First-principles data

- Rb2PdIBr3 in Amm2: r2SCAN+rVV10 shifted to the HSE06 gap refractive index at long wavelengths 1.86, electronic permittivity 3.46, refractive index at 589 nm 1.95, birefringence at long wavelengths 0.302, birefringence at 589 nm 0.401, onset of direct absorption at 1 per μm 2.96 eV
- KH3Se2O6 in Pbcn: r2SCAN+rVV10 hole mass (along c) 3.7 m_e, hole mass (along a) 9.8 m_e, hole mass (along b) 12 m_e
- TaMo7 in Pmmm: DFT-r2SCAN mean interband ε2 from 800 to 2500 nm 29
- Y3In3ZrSe8 in R-3m: r2SCAN+rVV10 formation energy -1.51 eV/atom
- AgGaP2Se6 in Pbca: r2SCAN+rVV10 energy above hull 0.0 meV/atom, cohesive energy 3.23 eV/atom, density 4.62 g/cm³ [experiment: AgGaP2Se6 (β, trigonal): density = 5.05 g/cm³ (calculated from lattice parameters, X-ray density)]
- Zr5Zn2Sb in I4/mcm: DFT-r2SCAN plasma frequency 2.09 eV, rms Fermi velocity 2.33 ×10⁵ m/s, resistivity times mean free path 29.5 ×10⁻¹⁶ Ω m², lowest plasma frequency 1.97 eV, highest plasma frequency 2.31 eV, resistivity times mean free path along best axis 25.3 ×10⁻¹⁶ Ω m²
- BiAlSeCl4 in I-4: r2SCAN+rVV10 volume 28.3 Å³/atom [experiment: volume = 28.73 Å³/atom (diffraction)]
- Mn2Os(CN)6 in P-31m: DFT-r2SCAN energy above hull 130 meV/atom, cohesive energy 5.97 eV/atom, density 3.56 g/cm³, formation energy with spin-orbit coupling -0.034 eV/atom